Simulation summary

Calculations on a (112̄0)-oriented Al₃Ir surface (space group R3̄m) (8.6 Å thick) with DFT (r2SCAN) yield a WF of 4.3 eV.
With r2SCAN+D3(BJ), we obtain for a sheet of BiSbSe₃ (space group R3m) (2-layer) (remark: doubtful) an electron affinity χ of 4.9 eV.
Calculations on In₃Se₂S (space group Cm) with PBE+D3(BJ) yield a directionally averaged hole effective mass (harmonic mean) of 0.156 m₀.
With DFT-PBEsol, we obtain for neutral Ti on the Zr site in Ti₂Zr (space group P6/mmm) (supercell size: 36 atoms, chemical potential limit: Zr-rich) a formation energy E_f of 0.0 eV.
Calculations on In at the Ge position in ordered Ge₀.₅Si₀.₅O₂ (space group I4₁md) (site fraction 1/6) with DFT-PBE (remark: doubtful: it includes the strain energy of another functional's geometry) yield an energy of substitution of 2.9 eV.
Calculations on Mn₂CsP₂ (space group I4/mmm) with vdW-DF yield an average DOS within approximately ±0.4 eV of the Fermi level of 0.662 states/eV per atom, a DOS spin polarization near EF of -60.82 % and a maximum local spin moment of 1.855 Bohr magnetons. When it is measured, the ordered moment is 2.94 μB (for Mn, 3.5 K, neutron powder diffraction).
Calculations on VTaN₂ (space group P6̄m2) with MACE-MPA-0 (machine-learned potential) (remark: without LO-TO splitting) yield a highest phonon wavenumber at q = 0 (without LO–TO splitting) of 457 cm-1.
Calculations on Na₄Cl₃F (space group Pm3̄m) with DFT-PBEsol yield a calculated electronic band gap of 5.0 eV.